Hf2SnSSe5 [P3m1, no. 156], under biaxial strain of +1% in the (0001) plane by r2SCAN+rVV10 => hole eff. mass (directional harmonic avg.) 0.303 mₑ
NbW7 [P4/mmm, no. 123] by PBEsol+DMFT => largest persistent d-electron local moment in the paramagnet 0.041 μ_B, instantaneous d-shell moment (maximum over sites) 1.692 μ_B, quasiparticle mass renormalisation 1.009
ordered Pb2Bi2Se2.5Te2.5 [Pm, no. 6], +2.4% (001) biaxial strain, out-of-plane dimension fixed by GFN1-xTB (tight binding) => strain energy 11.59 meV atom⁻¹, average in-plane normal stress (+ tensile, − compressive) 2.481 GPa
Ag4InSn2Sb [Pmm2] by PET-OMat-S (machine-learned potential) => shear modulus (VRH average) 12.52 GPa, E_VRH 35.07 GPa, Voigt-Reuss-Hill Poisson ratio ν_VRH 0.400, longitudinal sound velocity vl (polycrystalline) 3.005 km/s, aggregate shear-wave velocity VS 1.227 km/s, Debye temperature from elastic wave velocities 146.3 K
RhCoRu2Ni2 [Cm, no. 8], at p = 16 GPa by GGA-PBEsol => a 5.129 Å, cell parameter along the b axis 8.146 Å, lattice parameter c 6.663 Å, density 11.70 g/cm3, mean nearest-neighbour (NN) spacing 2.466 Å, smallest first-neighbour distance of rhodium 2.510 Å
CaB2O3F2 [P31m] by WC => electron effective mass 0.66 mₑ
skippenite (Bi2Se2Te) [R-3m, no. 166], uniaxial [0001] strain of +1.2% by HSEsol => onset energy of strong light absorption (abs. coeff. 10/μm) 1.755 eV, reflectivity R(λ = 589 nm) 55.23 %, refractive index at a wavelength of 589 nm 6.133, k (589 nm) 1.977, refractive index at a wavelength of 193 nm 0.887, k (193 nm) 1.495
A15 Nb3Te by PET-OMAD-S (machine-learned potential) => volume 18 Å^3/atom
Na3ScCl6 [R3, no. 146] by GGA-PBEsol => ΔEf -2.0 eV per atom
YCo3Ni2 [P6/mmm], spins 120° order by GGA-PBEsol => total magnetic moment per atom 0.0 μB/atom
MoAu5 [Cmmm, no. 65] by GGA-PBEsol (remark: not the ground state) => density of states N(E) averaged over approximately EF ± 0.2 eV 0.813 states/eV per atom, spin polarization near the Fermi level -14.34 %, maximum atom-resolved spin moment 1.358 μ_B
CrPt2Al4 [R-3m] by mBEEF => density of states N(E) averaged over approximately EF ± 0.4 eV 0.186 states/eV per atom, maximum atom-resolved spin moment 3.276 μ_B
BaRa2Ga3Si3H3 [R3, no. 146] by GGA-PBEsol => wavenumber of the lowest-lying optical phonon at the Brillouin zone centre (negative if imaginary) 64.44 1/cm
AgCu7 [P-6m2, no. 187], at p = 3 GPa by GGA-PBEsol => volume 13 Å^3/atom
ordered Ga0.375Al0.625P0.125As0.875 [Pm, no. 6], cell parameters taken from In3Al5PAs7 by GGA-PBEsol => onset energy of strong light absorption (abs. coeff. 10/μm) 1.927 eV, reflectivity R(λ = 589 nm) 39.71 %, refractive index at a wavelength of 589 nm 4.277, k (589 nm) 0.728, refractive index at a wavelength of 193 nm 0.983, k (193 nm) 2.452
Rb2PdBrCl2I [Amm2] by HSE => theoretical minimum vertical band gap 2.369 eV
C2F4 [P21/c], at 4 GPa by GW (G0W0 from r2SCAN) => theoretical energy gap 9.3 eV
LuAlC [Cmcm, no. 63] by rMS-RPBEl (remark: doubtful: it includes the strain energy of another functional's geometry) => ΔEf -0.5 eV per atom
Ba8Sn3GeP8 [P1], -2.4% biaxial strain in the (001) plane by GGA-PBEsol => hole eff. mass (directional harmonic avg.) 0.492 mₑ, strain energy 9.424 meV atom⁻¹, average in-plane normal stress (+ tensile, − compressive) -2.128 GPa
NbNiAs [P-62m, no. 189] by LDA (remark: without LO-TO splitting) => ω_max(Γ) 302 1/cm
CdAs2 [I4122, no. 98], under biaxial strain of -0.8% in the (100) plane by GLLB-SC (remark: doubtful) => hole eff. mass (directional harmonic avg.) 0.213 mₑ; vs measured: unstrained CdAs2 (I4122): hole mass = 0.346 m_e (in the basal plane, cyclotron resonance)
MgLiCuGeSTe3 [P1] by GGA-PBEsol => onset energy of strong light absorption (abs. coeff. 10/μm) 1.305 eV, reflectivity R(λ = 589 nm) 25.96 %, refractive index at a wavelength of 589 nm 2.807, k (589 nm) 0.819, refractive index at a wavelength of 193 nm 1.590, k (193 nm) 2.143
Li2SrNb2O7 [I4/mmm, no. 139] by B3LYP => theoretical energy gap 3.3 eV
Pb2ZnSnTe4 [P4/mmm, no. 123], at p = 0.5 GPa by HSE => density of states N(E) averaged over approximately EF ± 0.2 eV 0.075 states/eV per atom